Calculated properties

LDA predicts that ordered InP₀.₅As₀.₅ (P3m1) has a volume of 26.0 Å³/atom.

MACE-MPA-0 (machine-learned potential) gives TaMoCN (R3m) a volume of 10.8 Å³/atom.

PBEsol gives ordered Si₀.₅Ge₀.₂₅Sn₀.₂₅ (R3m) (+4.5% shear deformation between [112̄0] and [0001]) a mean distance to the nearest neighbour of 2.444 Å, a shortest distance from Si to its first shell of neighbours of 2.396 Å and a longest distance from Si to its first shell of neighbours of 2.594 Å.

rev-vdW-DF2 gives HgAsNI₂ (Amm2) (under 6 GPa pressure) a volume of 25.2 Å³/atom.

HSEsol predicts that Ba₂HgFeS₄ (P4/mmm) ((110) in-plane biaxial strain of +1%, no out-of-plane cell relaxation) has a largest spin moment on one atom of 3.287 μB.

vdW-DF2 predicts that beta-quartz silica (-0.5% uniaxial deformation along [0001]) has an energy relative to the unstrained cell of 0.088 meV/atom and a uniaxial stress, positive in tension of -0.384 GPa.

In experiments on ZnSnO3 (R-3), a = 5.284, c = 14.091 Å (powder, X-ray diffraction). PBEsol gives ilmenite-type zinc metastannate a density of 6.729 g/cm³, a mean distance to the nearest neighbour of 2.033 Å, a lattice constant a of 5.315 Å, a lattice constant c of 14.04 Å and a shortest distance from Sn to another atom of 2.049 Å.

SCAN predicts that ordered LaGa₀.₅Al₀.₅Se₃ (C2/m) has a mean electron mass of 0.34 m_e.

r²SCAN gives KScTi₂O₆ (I4̄2m) a calculated band gap of 2.42 eV.

PBE gives PdAu₂Bi (P3m1) (under 8 GPa pressure) a density of states within about 0.2 eV of the Fermi level of 0.347 states/eV per atom.

Experimentally, ScS (Fm-3m) has a volume of 17.23 Å³/atom (diffraction). PET-MAD-S 1.6 (machine-learned potential) predicts that rock salt scandium monosulfide has a volume of 17.7 Å³/atom.

AM05 gives Si (silicon) (P6₃/mmc) (remark: doubtful) a mean Fermi velocity of 14.46 10⁵ m/s.

When unstrained CoPt (CuAu type, P4/mmm) is measured, the saturation moment per atom is 1 μB (0 K, ordered state). LDA gives CoPt (P-6m2) (on the lattice of CoCu) a net moment of 0.98 μB/atom.

WC gives Sr₂ScTaO₆ (C2/m) a calculated band gap of 3.33 eV.

PBE gives cubic BaTiO3 (Pm-3m) (+3% biaxial strain in the (001) plane, other dimensions held) a mean distance to the nearest neighbour of 2.213 Å, a shortest distance from O to its first shell of neighbours of 2.014 Å and a longest distance from O to its first shell of neighbours of 2.074 Å.

PBEsol gives TaTi3Si3Ge (Pmm2) (-1.2% biaxial strain in the (001) plane) a lattice constant a of 3.533 Å, a lattice constant b of 4.367 Å, a lattice constant c of 7.607 Å, a density of 6.811 g/cm³, a mean distance to the nearest neighbour of 2.578 Å and a shortest distance from Si to its first shell of neighbours of 2.552 Å.